| crystal | symmetry | functional | result | experiment |
|---|---|---|---|---|
| PdCrO2 | R-3m | r2SCAN+U, Reuss's bound, as under hydrostatic pressure | bulk elastic modulus 177 GPa | - |
| W10O29 | P2/m | r2SCAN0 | cell volume per atom 13.5 Å³/atom | volume 13.67 Å³/atom (diffraction) |